* tetragonal Cu2AlBSe4 in I-4, +3% uniaxial strain parallel to [001]: DFT (PBEsol) calculated band gap 1.33 eV
* tetragonal B2NP in P-4m2, (110) biaxial strain, ε = +3%: GFN1-xTB (tight binding) (remark: without LO-TO splitting) highest zone-center phonon frequency 904 cm-1
* Ba2CaWO6 in C2/m, -2% uniaxial strain along [001]: DFT (PBEsol) static dielectric constant 28.4
* OsRu3Se8 in R-3: PET-OMAD-S (machine-learned potential) shear modulus (Hill average) 99.30 GPa, Young's modulus (Hill average) 243.4 GPa, highest zone-centre vibration of the computed cell 269.2 cm⁻¹, energy of mixing from RuSe2 and OsSe2 in the Pa-3 structure -0.668 meV/atom, Poisson's ratio (Hill average) 0.226, longitudinal speed of sound in a polycrystal 5.576 km/s
* trigonal CdZnSSe in P3m1: DFT (PBEsol) (remark: doubtful) mean electronic relative permittivity 6.800, long-wavelength refractive index (mean over directions) 2.608
* rhombohedral VTaC2 in R-3m: hybrid DFT (HSE06) calculated band gap 0.00 eV
* hexagonal TiZrCGe in P-6m2: TM formation energy -0.90 eV/atom
* Ag9Au in P4/mmm: hybrid DFT (HSE06) calculated band gap 0.00 eV
* trigonal Ra2ZnF6 in P-3m1: r²SCAN+D3(BJ)-ATM (remark: without LO-TO splitting) highest zone-center phonon frequency 438 cm-1
* tetragonal Mg2CuAlSe4 in I-42m, under biaxial strain of +3% in the (100) plane, other dimensions fixed: PET-OMAD-S (machine-learned potential) (remark: without LO-TO splitting) highest zone-center phonon frequency 319 cm-1
* VBiO5 in C2/c: PET-OMAD-S (machine-learned potential) volume 15.8 Å³/atom
* ZrGeS3Se in Cmc21: HSE06+D3(BJ) hole mass (harmonic mean over directions) 0.499 m_e
* orthorhombic Ga2Al3P3As2 in Imm2: mBEEF formation energy -0.61 eV/atom
* cubic Ti8CO in Fm-3m: DFT (r2SCAN) density of states within about 0.4 eV of the Fermi level 0.987 states/eV per atom, highest zone-centre vibration of the computed cell 631.2 cm⁻¹, energy of mixing from Ti4O and Ti4C in the Pm-3m structure -26.86 meV/atom
* tetragonal BaSO4 in I4_1/amd: PET-OMat-S (machine-learned potential) shear modulus (Hill average) 29.47 GPa, Young's modulus (Hill average) 74.30 GPa, elastic constant C11 88.64 GPa, elastic constant C12 8.82 GPa, elastic constant C13 36.50 GPa, elastic constant C33 161.7 GPa; vs expt.: BaSO4 (Pnma): shear modulus 22.8 GPa (295 K, Voigt-Reuss-Hill average of measured elastic constants); BaSO4 (barite, Pnma): Young's modulus 57.8 GPa (polycrystal, natural massive barite)
* Cd3S2Se in P63mc: PET-MAD-S 1.6 (machine-learned potential) formation energy -0.80 eV/atom